Computed values

Within DFT (r2SCAN), LiCa₂ReO₆ [Fm-3m] is found to have a shear modulus (Hill average) of 62.59 GPa, a Young's modulus (Hill average) of 158.8 GPa, an elastic constant C11 of 183.9 GPa, an elastic constant C12 of 79.64 GPa and an elastic constant C44 of 70.71 GPa.

GaBi [R-3m] was studied in PET-MAD-S 1.6 (machine-learned potential), where its volume equals 26.6 Å³ per atom.

Within DFT-PBE, a sheet of HfZrSe4 is found to have an ionization energy of 5.47 eV.

Within r2SCAN+D3(BJ), Na₃SbAs₂I₂ [Fmm2] is found to have a calculated band gap of 0.00 eV.

Fe4Co3Pt [Im-3m] was studied in DFT-PBEsol, where its magnetic moment equals 2.10 μB per atom.

Measurements on Fe (Im-3m) find a volume of 11.73 Å³/atom (diffraction). bcc Fe [Im-3m] was studied in DFT (r2SCAN), where its volume equals 11.9 Å³ per atom.

MoSiC₂ [P3m1] (+1% biaxial strain in the (10-10) plane) was studied in r2SCAN+SOC (remark: doubtful: the average over energy may be far from the value at the Fermi level itself, and can even change the other way), where its density of states within about 0.2 eV of the Fermi level equals 0.281 states/eV per atom.

In the lab, SiC (alpha, wurtzite, P63mc) shows an electron mass of 0.6 m_e (300 K). Within revPBE, SiC [P3m1] is found to have an electron effective mass of 0.36 electron masses.

Within SevenNet-0 (machine-learned potential), Li₂TaNbO₆ [R-3] (at 8 GPa) is found to have a volume of 10.4 Å³ per atom.

In experiments on unstrained FeF2 (P42/mnm), the volume is 12.16 Å³/atom (diffraction). FeF₂ [P4₂/mnm] (+1% uniaxial strain along [110]) was studied in DFT-PBEsol (remark: not the ground state), where its volume equals 11.8 Å³ per atom.

Within DFT (LDA), GaAl4P4As [R3m] (at 4 GPa) is found to have an electron effective mass of 0.32 electron masses.

YLuAl₂O₆ [P-3m1] (+0.8% biaxial strain in the (10-10) plane) was studied in MACE-MPA-0+D3(BJ) (machine-learned potential), where its volume equals 11.6 Å³ per atom.